{"compound": "Ta6Ni3Pt", "space_group": "Amm2", "method": "EAM (force field)", "volume [Å³ per atom]": 15.6}
{"compound": "Ti3TaZn2", "space_group": "P-3m1", "method": "HSE06", "remark": "without LO-TO splitting", "top optical phonon [cm⁻¹]": 269}
{"compound": "SrH2PbO2BrCl", "space_group": "Cm", "system": "+3% uniaxial strain along [100], other dimensions held", "method": "r2SCAN", "lowest optical phonon at the zone centre (negative if imaginary) [cm⁻¹]": 45.52, "mean electronic relative permittivity": 3.465, "long-wavelength refractive index (mean over directions)": 1.861}
{"compound": "Cu2ZrTe3", "space_group": "C2/m", "system": "P = 2 GPa", "method": "MACE-MPA-0 (machine-learned potential)", "lowest optical phonon at the zone centre (negative if imaginary) [cm⁻¹]": 41.88}
{"compound": "Rb2Zn2OSe2", "space_group": "C2/m", "system": "-2% uniaxial strain along [100]", "method": "r2SCAN", "energy relative to the unstrained cell [meV/atom]": 2.766, "uniaxial stress, positive in tension [GPa]": -1.855}
{"compound": "CrPt5", "space_group": "P4/mmm", "method": "MACE-MPA-0 (machine-learned potential)", "lowest optical phonon at the zone centre (negative if imaginary) [cm⁻¹]": 49.10}
{"compound": "Nb", "space_group": "Fddd", "expt.": "Nb (Im-3m): volume 18.07 Å³/atom (diffraction)", "method": "r2SCAN+SOC", "volume [Å³ per atom]": 18.4}
{"compound": "HfFe4Au", "space_group": "F-43m", "method": "r2SCAN", "energy of formation [eV per atom]": -0.15}
{"compound": "V5Os", "space_group": "Cmmm", "method": "PBEsol", "volume [Å³ per atom]": 13.0}
{"compound": "CsRbAuBi", "space_group": "Ama2", "method": "r2SCAN+D3(BJ)", "calculated band gap [eV]": 1.17}
{"compound": "Al2B3N5", "space_group": "Imm2", "system": "P = 6 GPa", "method": "PBEsol", "calculated smallest direct gap [eV]": 3.063}
{"compound": "Ru2CuAl3", "space_group": "P4/mmm", "method": "PBEsol", "resistivity at 300 K [μΩ cm]": 8.5}
{"compound": "Sn2Si7C", "space_group": "R3m", "system": "ε_biax = -0.75% in the (0001) plane", "method": "MACE-MPA-0 (machine-learned potential)", "volume [Å³ per atom]": 20.8}
{"compound": "CdBe3S3Se", "space_group": "Pmm2", "system": "+1.5% strain applied along the [100] axis", "method": "HSE06", "volume [Å³ per atom]": 17.5}
{"compound": "SrPbSO6", "space_group": "P312", "method": "r2SCAN", "remark": "doubtful", "hole mass (harmonic mean over directions) [m_e]": 4.690}
{"compound": "YSc2AlN4", "space_group": "Cmmm", "system": "ε_biax = +3.6% in the (010) plane", "method": "r2SCAN", "lattice constant a [Å]": 6.571, "lattice constant b [Å]": 8.806, "lattice constant c [Å]": 3.298, "density [g/cm³]": 4.557, "mean distance to the nearest neighbour [Å]": 2.168, "shortest distance from Sc to its first shell of neighbours [Å]": 2.204}